Computed values

With r2SCAN, we obtain for Si2BON3 (space group Pmn2_1) a formation energy from the elements of -1.62 eV atom⁻¹.
Calculations on LuMn6Sn6 (space group P6/mmm) with r2SCAN yield a formation energy from the elements of -0.17 eV atom⁻¹.
Calculations on Cs2P4O11 (space group C2) with r2SCAN yield a formation energy from the elements of -2.33 eV atom⁻¹.
Calculations on Zn(OH)F (space group P6_3mc) with r²SCAN+rVV10 yield a formation energy from the elements of -1.82 eV atom⁻¹.
With r2SCAN, we obtain for CeCo3Ni2 (space group P6/mmm) a formation energy from the elements of -0.14 eV atom⁻¹.
With r2SCAN, we obtain for B20 CoGe (space group P2_13) a formation energy from the elements of -0.02 eV atom⁻¹.
With r²SCAN+rVV10, we obtain for Ta2BO2 (space group P-3m1) a formation energy from the elements of -1.83 eV atom⁻¹.
With r2SCAN, we obtain for AgAs2O6 (space group C2/m) a formation energy from the elements of -1.04 eV atom⁻¹.
With r2SCAN, we obtain for TaNiIr (space group Imm2) a formation energy from the elements of -0.46 eV atom⁻¹.
Calculations on Cs2MgSn (space group Cmcm) with HSE06 yield a formation energy from the elements of -0.18 eV atom⁻¹.
With r2SCAN, we obtain for GdSc3(BO3)4 (space group R32) a formation energy from the elements of -3.27 eV atom⁻¹.
With PBE, we obtain for Mg5Ni3Sb (space group C222) a formation energy from the elements of -0.20 eV atom⁻¹.
Calculations on K2MnCrO4 (space group Pc) with r²SCAN+U yield a formation energy from the elements of -1.98 eV atom⁻¹.
With r2SCAN, we obtain for CoMnN2 (space group Pna2_1) a formation energy from the elements of -0.19 eV atom⁻¹.
With HSE06, we obtain for LiSbO3 (space group Pnna) a formation energy from the elements of -1.71 eV atom⁻¹.
With r²SCAN+rVV10, we obtain for Zn2SiS4 (space group I-42m) a formation energy from the elements of -0.88 eV atom⁻¹.
With PBE, we obtain for Ba3BS4Cl (space group I4/mcm) a formation energy from the elements of -1.74 eV atom⁻¹.
Calculations on RbAlS2 (space group I-4) with r²SCAN+rVV10 yield a formation energy from the elements of -1.46 eV atom⁻¹.
With PBE, we obtain for Nd5Tl4 (space group P63/mcm) a formation energy from the elements of -0.36 eV atom⁻¹.
Calculations on NiPtSi (space group Pnma) with r2SCAN yield a formation energy from the elements of -0.62 eV atom⁻¹.
With r2SCAN, we obtain for cubic Laves phase GdFe2 a formation energy from the elements of 0.00 eV atom⁻¹. Measurements on it find a formation enthalpy of -35 kJ/mol (at 298 K, by solution calorimetry).
With r²SCAN+rVV10, we obtain for Ba2AsI (space group R-3m) a formation energy from the elements of -1.76 eV atom⁻¹.
Calculations on BeAl2VO6 (space group Pna2_1) with r²SCAN+U yield a formation energy from the elements of -3.05 eV atom⁻¹.
With r2SCAN, we obtain for Sc5GeSi2 (space group Cmcm) a formation energy from the elements of -0.85 eV atom⁻¹.